DFT results

Within SevenNet-l3i5 (machine-learned potential), B1 aluminum nitride (+2% uniaxial deformation along [111]) (remark: without LO-TO splitting) is found to have a highest Γ-point phonon frequency of 364 1/cm. Measurements on AlN (F-43m) find a highest zone-centre phonon of 646 cm⁻¹ (film, infrared spectroscopic ellipsometry).
ordered Ga0.5Al0.5Sb (space group No. 156) was studied in PET-OMat-S (machine-learned potential) (remark: without LO-TO splitting), where its highest Γ-point phonon frequency equals 303 1/cm.
Within Stillinger-Weber (force field), Cd3HgS4 (space group P3m1) (on the lattice of Cd3HgSe4) (remark: without LO-TO splitting) is found to have a highest Γ-point phonon frequency of 344 1/cm.
BVO4 (space group No. 82) was studied in DFT (PBEsol) (remark: without LO-TO splitting), where its highest Γ-point phonon frequency equals 1082 1/cm.
ordered Hf0.5Zr0.5O2 (space group No. 115) ((001) plane strained biaxially by +1%) was studied in DFT (PBE) (remark: without LO-TO splitting), where its highest Γ-point phonon frequency equals 630 1/cm.
Within RPBE, Al2PSb (space group R3m) (remark: without LO-TO splitting) is found to have a highest Γ-point phonon frequency of 398 1/cm.
perovskite potassium nickel trifluoride (space group No. 221) ((001) plane strained biaxially by +1.6%) was studied in RPBE (remark: doubtful; without LO-TO splitting), where its highest Γ-point phonon frequency equals 393 1/cm. Experiment gives unstrained KNiF3 (cubic perovskite, Pm-3m) a highest zone-centre phonon of 458 cm⁻¹ (highest of three infrared-active f1u modes, infrared absorption).
Ga2NP (space group No. 31) was studied in DFT (PBEsol) (remark: without LO-TO splitting), where its highest Γ-point phonon frequency equals 566 1/cm.
B2 AgMg was studied in DFT (LDA) (remark: without LO-TO splitting), where its highest Γ-point phonon frequency equals 217 1/cm.
Within PET-OMat-S+D3(BJ) (machine-learned potential), CeAg2As2 (space group No. 164) (remark: without LO-TO splitting) is found to have a highest Γ-point phonon frequency of 188 1/cm.
Within SevenNet-0 (machine-learned potential), Cu3Au-type InMg3 (remark: without LO-TO splitting) is found to have a highest Γ-point phonon frequency of 206 1/cm.
Cd3Hg2S3Se2 (space group R3m) (-1.5% biaxial strain in the (0001) plane) was studied in PET-MAD-S 1.6+D3(BJ) (machine-learned potential) (remark: without LO-TO splitting), where its highest Γ-point phonon frequency equals 295 1/cm.